{"compound": "Bi2S", "space_group": "#164", "method": "r2SCAN+rVV10", "bulk modulus B [GPa]": 36}
{"compound": "Li2Nb3O6", "space_group": "#162", "method": "r2SCAN meta-GGA", "ρ [g/cc]": 5.52, "energy relative to the most stable decomposition products [meV atom⁻¹]": 73, "cohesive energy of the solid [eV/atom]": 6.18, "DOS at EF [per eV per atom]": 0.16}
{"compound": "Ba2PdGaO2", "space_group": "#129", "method": "r2SCAN meta-GGA", "net spin moment [μB/atom]": 0.0}
{"compound": "LiGdSiO4", "space_group": "#62", "method": "r2SCAN meta-GGA", "average volume per atom [A^3/atom]": 12}
{"compound": "Ir2Te3", "space_group": "R-3c", "method": "r2SCAN meta-GGA", "modulus of rigidity [GPa]": 64, "Young's modulus of elasticity [GPa]": 165}
{"compound": "Ni5As4Te2", "space_group": "P-3m1", "system": "(0001) surface, no spin", "method": "r2SCAN meta-GGA", "work function Φ [eV]": 4.6}
{"compound": "Ag6CrCl8", "space_group": "#139", "method": "r2SCAN meta-GGA", "remark": "the magnetic order is undecided", "maximum magnetic moment on an individual atom [Bohr magnetons]": 3.46, "magnetization [T]": 0.14, "energy of the lowest non-ferromagnetic order relative to the ferromagnetic state [meV per magnetic atom]": 0.0}
{"compound": "Ca4Sb3", "space_group": "#220", "method": "r2SCAN meta-GGA", "bulk modulus B [GPa]": 41}
{"compound": "TlGa3(BO3)4", "space_group": "#167", "method": "G₀W₀@r2SCAN", "calculated electronic energy gap Eg in the G0W0 approximation [eV]": 5.42}
{"compound": "Cs3Ag3Sb2", "space_group": "#166", "system": "Pd dopant on an Ag site", "method": "the study of a defect (r2SCAN+rVV10, along one configuration coordinate)", "room-temperature linewidth of the acceptor emission band [eV]": 0.29, "Huang–Rhys parameter S of the defect center": 33.9}
{"compound": "LiPt2Al", "space_group": "Fm-3m", "system": "(331) surface", "method": "r2SCAN+rVV10", "E_surf [J m⁻²]": 1.8}
{"compound": "Rh5IrSe8", "space_group": "#3", "method": "r2SCAN meta-GGA", "bulk modulus B [GPa]": 135}
{"compound": "Ag4Ru4O13", "space_group": "P2/c", "system": "compare: elements", "method": "RPBE", "V0 (RPBE) [A^3/atom]": 12.94, "ΔEf (RPBE) [eV/atom]": -0.474, "maximum atomic moment m_max at the RPBE level [Bohr magnetons]": 0.58}
{"compound": "Sc5GeTa18S36", "space_group": "P321", "method": "r2SCAN+rVV10", "modulus of rigidity [GPa]": 68, "Young's modulus of elasticity [GPa]": 165}
{"compound": "L12-ordered Fe3Pt", "method": "r2SCAN meta-GGA", "maximum magnetic moment on an individual atom [Bohr magnetons]": 3.11, "magnetization [T]": 2.08, "Fermi-level spin polarization magnitude [%]": 77, "energy of the lowest non-ferromagnetic order relative to the ferromagnetic state [meV per magnetic atom]": 118, "lab value": "ordered moment = 2.7 μB (for Fe), saturation moment per atom = 2.2 μB (Cu3Au (L1_2) type, ordered, extrapolated to 0 K, magnetization)"}
{"compound": "Ti9Ta3Sn3C8As3", "space_group": "#6", "method": "r2SCAN meta-GGA", "ρ [g/cc]": 7.49, "energy relative to the most stable decomposition products [meV atom⁻¹]": 73, "cohesive energy of the solid [eV/atom]": 6.39, "DOS at EF [per eV per atom]": 0.45}